First-principles data

We ran LDA (VWN) on InAgF2Cl2 (P4mm) (at 1 GPa) and found that its theoretical band-gap energy is 0.00 eV.
We ran GGA-PBEsol on PbRuO3Se (Amm2) and found that its total magnetic moment per atom is 0.18 μB per atom.
We ran RPBE on a sheet of ScSbTe₃ and found that its valence band maximum below the vacuum level is 5.06 eV.
We ran GW (G0W0@PBE) on lanthanum oxide (La₂O₃) (No. 164) (+2.4% biaxial strain parallel to (101̄0)) and found that its theoretical smallest direct gap is 5.472 eV. Experimentally, La2O3 (C-form, Ia-3) has an optical gap of 5.6 eV (film, onset of strong absorption, UV absorption edge).
When Ga₆SbBi₅ (No. 25) (+0.8% [100] uniaxial strain) is calculated with r²SCAN, the longest Bi bond length in the first coordination shell is 2.756 Å and the strain averaged over the two transverse directions is -0.222 %.
When CuZr (No. 8) is calculated with GGA-PBE, the E_form is -0.15 eV atom⁻¹.
When Mg₂Zn₅O₇ (No. 8) (+1.2% biaxial strain parallel to (001)) is calculated with GGA-PBEsol, the electron effective mass m* is 0.20 m₀.
When Y2Ni2BiSb (R3m) (+1.5% biaxial strain in the (0001) plane) is calculated with GGA-PBEsol (remark: doubtful: the gap is so narrow that the bands may be crossed or inverted), the theoretical band-gap energy is 0.13 eV.
We ran HSE06@PBE on zinc tetraphosphide (ZnP₄) (No. 92) and found that its theoretical band-gap energy is 1.57 eV.
We ran rigid-ion Morse (force field) on Ca₂TiSiO₆ (No. 123) and found that its Voigt–Reuss–Hill shear modulus is 111.5 GPa, its Hill-averaged Young's modulus is 281.9 GPa, its C11 is 289.7 GPa, its C12 is 145.2 GPa, its C13 is 154.1 GPa and its C33 is 304.8 GPa. When Ca2TiSiO6 (Fm-3m) is measured, the shear modulus is 109 GPa (ultrasonic interferometry).
We ran LDA on Pb₂HfSnO₆ (No. 123) (at the lattice parameters of Pb₂TiSnO₆) and found that its hole eff. mass (directional harmonic avg.) is 0.435 m₀.
When In₃Ga₂AlSb₆ (No. 8) is calculated with PET-OMAD-S (machine-learned potential), the lowest q = 0 optical phonon frequency ν_opt (minus sign if imaginary) is 31.31 cm^-1.
We ran PBE+U on Fe₂Te₃O₈ (No. 15) and found that its volume per atom is 15.8 A^3/atom.
When chalcopyrite silver gallium selenide is calculated with LDA (remark: doubtful: the gap is so narrow that the bands may be inverted), the electron effective mass m* is 0.05 m₀.
We ran r2SCAN+D3(BJ) on ordered GaTe₀.₅Se₀.₅ (No. 156) (under 6 GPa) and found that its unit cell dimension a is 3.797 Å, its c-axis length is 30.63 Å, its mass density is 6.009 g/cc, its mean nearest-neighbour (NN) spacing is 2.438 Å, its minimum first-shell coordination distance d_min of Se is 2.447 Å and its longest Se bond length in the first coordination shell is 2.451 Å.
When fcc iridium (No. 225) is calculated with r²SCAN, the volume per atom is 14.3 A^3/atom. When it is measured, the volume is 14.15 Å³/atom (diffraction).
We ran GGA-PBEsol on ordered AlP₀.₂₅As₀.₇₅ (No. 25) (biaxially strained by +2.25% in the (001) plane, cell otherwise fixed) (remark: doubtful) and found that its electron effective mass m* is 0.32 m₀.
We ran EAM (force field) on Fe₂Co₂Ni (No. 107) and found that its compression modulus is 165 GPa.
We ran GGA-PBEsol on ordered Hf₀.₂₅Ti₀.₇₅Si (No. 47) (-0.75% [001] uniaxial strain) and found that its N(E) within ~0.2 eV of EF is 0.531 states/eV per atom, its strain energy Es is 0.474 meV/atom and its uniaxial tensile stress (negative in compression) is -1.315 GPa.
We ran GGA-PBE on hexagonal-diamond Ge (P63/mmc) and found that its C44 is 36.34 GPa.
We ran GGA-PBE on TiSnS₄ (No. 74) and found that its unit cell dimension a is 6.980 Å, its unit-cell parameter b is 7.435 Å, its c-axis length is 10.38 Å, its mass density is 3.633 g/cc, its mean nearest-neighbour (NN) spacing is 2.482 Å and its minimum first-shell coordination distance d_min of S is 2.442 Å.
We ran PET-OMat-S (machine-learned potential) on In2AlAs3 (P-3m1) and found that its Voigt–Reuss–Hill shear modulus is 21.15 GPa, its Hill-averaged Young's modulus is 56.99 GPa, its C11 is 89.97 GPa, its C12 is 44.28 GPa, its C13 is 50.73 GPa and its C33 is 89.68 GPa.
We ran GFN1-xTB (tight binding) on GeSi₂N₄ (No. 6) (-3% strain along the [001] axis, no transverse cell relaxation) and found that its electron effective mass m* is 0.83 m₀.
We ran PBE+D3(BJ) on TaTi₃Se₈ (No. 164) (+1.2% biaxial strain parallel to (0001)) and found that its volume per atom is 21.0 A^3/atom.
When Ga5PAs4 (I-4m2) is calculated with GFN1-xTB (tight binding), the volume per atom is 23.7 A^3/atom.
When Ag₃Sb₃Bi₂ (No. 6) (under 1.5 GPa) is calculated with LDA, the N(E) within ~0.2 eV of EF is 0.393 states/eV per atom.
We ran LDA on PdNiSi2 (Pmn21) (-3.6% biaxial strain in the (010) plane) and found that its N(E) within ~0.2 eV of EF is 0.282 states/eV per atom.
When ordered HgS₀.₅Se₀.₅ (No. 115) is calculated with Stillinger-Weber (force field), the lowest q = 0 optical phonon frequency ν_opt (minus sign if imaginary) is 69.81 cm^-1.
When AgCu₂Al (No. 44) (-2.4% [001] uniaxial strain) is calculated with GGA-PBEsol, the unit cell dimension a is 3.720 Å, the unit-cell parameter b is 3.820 Å, the c-axis length is 22.63 Å, the mass density is 8.115 g/cc, the mean nearest-neighbour (NN) spacing is 2.603 Å and the minimum first-shell coordination distance d_min of Ag is 2.653 Å.
We ran SevenNet-l3i5 (machine-learned potential) on BaCaRu₂O₆ (No. 123) and found that its C44 is 50.82 GPa, its VRH Poisson's ratio is 0.347, its polycrystalline longitudinal sound velocity is 6.041 km/s, its vt (polycrystal) is 2.924 km/s and its elastic Debye temperature θD is 419.1 K.
We ran GGA-PBE on wurtzite zinc sulfide (No. 186) (+2% biaxial strain parallel to (0001)) and found that its volume per atom is 20.7 A^3/atom. In experiments on unstrained ZnS (P63mc), the volume is 19.81 Å³/atom (diffraction).
We ran GGA-PBEsol on GaAlO₃ (No. 161) and found that its volume per atom is 9.1 A^3/atom.